We ran PET-OMat-S (machine-learned potential) on Ni3CoGe2Si2 (Pm) ((001) in-plane biaxial strain of +1.5%) and found that its volume is 12.9 Å³/atom. When an isolated sheet of WS2 (biaxially strained in plane by -2%) is calculated with r2SCAN, the elastic strain energy is 15.05 meV atom⁻¹ and the mean in-plane stress (σxx + σyy)/2 (negative in compression) is -4.177 N/m. We ran PBEsol on In2Sc5N7 (C2/m) and found that its unit-cell parameter a is 13.94 Å, its lattice parameter b is 3.207 Å, its cell parameter along the c axis is 7.788 Å, its D_calc is 5.678 g/cc, its average nearest-neighbor distance is 2.228 Å and its β (conventional cell) is 111.9 °. When LiBeSb (P63/mmc) is calculated with GW (G0W0@PBE), the calculated bandgap is 1.47 eV. We ran PW91 on ordered Sn0.5Si0.5C (P3m1) (-1% uniaxial strain parallel to [0001]) and found that its hole effective mass mh* harmonically averaged over directions is 0.542 m_0. We ran SevenNet-l3i5 (machine-learned potential) on ordered Hf0.4Zr0.6O2 (R-3m) ((0001) in-plane biaxial strain of +1%) and found that its volume is 11.3 Å³/atom. When NiAsSe3 (C2/m) (+4.5% [100]/[010] shear strain) is calculated with rev-vdW-DF2, the electronic DOS in a window of about ±0.2 eV centered on the Fermi energy is 0.594 states/eV per atom, the elastic strain energy is 1.060 meV atom⁻¹ and the shear stress is 0.340 GPa. We ran PBE on B2 AlSc (Pm-3m) and found that its volume is 19.3 Å³/atom. When 2H-SiC (P63mc) (+1.6% biaxial strain in the (10-10) plane) is calculated with GFN1-xTB (tight binding), the calculated bandgap is 2.59 eV. Experimentally, unstrained SiC (2H, P63mc) has a band gap of 3.2 eV. When Nb2ZrHf2N5 (I4mm) ((100) in-plane biaxial strain of +0.8%) is calculated with PBE, the calculated bandgap is 0.00 eV. When Ti6BSi2 (P-62m) (+3% shear strain between [1-100] and [0001]) is calculated with AM05, the DOS at the Fermi level is 0.612 states/eV per atom. When ZnTlGaO4 (R3m) (+1% uniaxial strain along [11-20]) is calculated with PBE, the calculated bandgap is 0.34 eV. We ran LDA on ordered Hf0.25Ti0.75O2 (Cmmm) ((001) in-plane biaxial strain of -1%) and found that its elastic strain energy is 2.748 meV atom⁻¹ and its mean biaxial stress (tension positive) is -4.246 GPa. When geikielite (TiMgO3) ((0001) in-plane biaxial strain of +2%) is calculated with GW (G0W0@PBE), the calculated minimum direct energy gap is 5.485 eV. Experimentally, unstrained TiMgO3 (geikielite, R-3) has a band gap of 3.7 eV. We ran HSE06 on hexagonal LaCl3 (P63/m) (-1.6% biaxial strain in the (0001) plane) and found that its calculated minimum direct energy gap is 5.811 eV. Experimentally, unstrained LaCl3 (P63/m) has an optical gap of 6.53 eV (10 K, luminescence excitation spectrum). When BaGe (Cmcm) (-1% uniaxial strain parallel to [100]) is calculated with PBE, the electronic DOS in a window of about ±0.2 eV centered on the Fermi energy is 0.345 states/eV per atom, the mean magnitude of the group velocity on the Fermi surface is 3.664 10⁵ m/s, the elastic strain energy is 0.607 meV atom⁻¹ and the stress along the uniaxial loading direction (positive for tension) is -0.508 GPa. We ran r2SCAN on Ti3P2S3 (P-62m) (remark: doubtful) and found that its electronic DOS in a window of about ±0.2 eV centered on the Fermi energy is 0.209 states/eV per atom. We ran PET-OMat-S (machine-learned potential) on H2PbFe2As2O10 (C2/m) (-1% biaxial strain in the (100) plane) and found that its volume is 11.9 Å³/atom. As measured, unstrained H2PbFe2As2O10 (C2/m) has a volume of 11.50 Å³/atom (diffraction). When MnMgSe2 (P-4m2) is calculated with r²SCAN+rVV10, the maximum atom-resolved spin moment is 4.256 μ_B. We ran PBEsol on vacancy-ordered double perovskite Cs2TeCl6 and found that its static relative permittivity is 7.5. We ran LDA on cubic perovskite SnPbO3 and found that its calculated minimum direct energy gap is 2.438 eV. In the lab, SnPbO3 (Fd-3m) shows a band gap of 2.8 eV (powder, UV-vis diffuse reflectance). When an isolated sheet of TlI is calculated with LDA, the ionisation energy is 5.20 eV. We ran MACE-MPA-0 (machine-learned potential) on NiCoFe2 (P4/mmm) (remark: without LO-TO splitting) and found that its highest optical phonon frequency at Γ is 248 cm^-1. When CoCuLi4O4 (P2/m) is calculated with PBE, the maximum atom-resolved spin moment is 0.978 μ_B. We ran r²SCAN+D3(BJ) on ZrSe2 (P-3m1) (P = 3 GPa) and found that its volume is 23.7 Å³/atom. We ran optB88-vdW on WSeTe (Pm) and found that its volume is 24.6 Å³/atom. When PbVO3 (P4mm) is calculated with HSE06, the magnetization M is 0.00 μB per atom. We ran SevenNet-0 (machine-learned potential) on NiPt2CoSi4 (Pm) and found that its heat of formation is -0.62 eV/atom. When argutite (GeO2) ((001) in-plane biaxial strain of +0.8%) is calculated with PBE (remark: without LO-TO splitting), the highest optical phonon frequency at Γ is 773 cm^-1. In experiments on unstrained GeO2 (rutile-type, P42/mnm), the highest zone-centre phonon is 873 cm⁻¹ (300 K, micro-Raman spectroscopy). We ran PBEsol on L12-ordered PtFe3 (-1% uniaxial strain parallel to [001]) and found that its magnetization M is 1.98 μB per atom. Experiment gives unstrained Fe0.75Pt0.25 (alloy, Fm-3m) a saturation moment per atom of 2.2 μB (magnetization). We ran vdW-DF-cx on W4S5Se3 (P3m1) (-0.5% biaxial strain in the (0001) plane) and found that its electron effective mass m* is 0.50 m_0. We ran PET-MAD-S 1.6+D3(BJ) (machine-learned potential) on Al2ScYN4 (Pmm2) and found that its heat of formation is -1.68 eV/atom.